DFT results

Compound & Space group & Case & Functional & Computed band-gap energy [eV] & measured \\
\hline
ordered TiSi$_{0.5}$Ge$_{0.5}$ & P2$_1$/m, No. 11 & +1% biaxial strain in the (001) plane & DFT-PBE & 0.00 & - \\
ordered Ge$_{1.5}$Si$_{1.5}$N$_4$ & Imm2, No. 44 & +3% biaxial strain in the (001) plane & PBE0@PBE & 3.78 & - \\
Cu$_2$GaAlO$_4$ & P-3m1, No. 164 & +2% biaxial strain in the (0001) plane & GW (G0W0@PBE) & 2.32 & unstrained CuAl0.5Ga0.5O2 (alloy, R-3m): band gap = 2.84 eV (optical absorption) \\
SnGeSi2O8 & Cmm2 & +3.6% uniaxial strain along [100] & GW (G0W0@PBE) & 4.40 & - \\
rutile (titanium(IV) oxide) & - & - & DFT-r2SCAN & 2.19 & band gap = 3.0 eV (rutile, direct) \\
hexagonal MnPtGa & - & no spin & DFT-PBE & 0.00 & - \\
elemental silicon-I & - & - & DFT-HSE06 & 1.20 & band gap = 1.11 eV (diamond, 298 K) \\
Ba$_2$TiSnO$_6$ & P4/mmm, No. 123 & +1.6% biaxial strain in the (001) plane & DFT-r2SCAN & 2.73 & - \\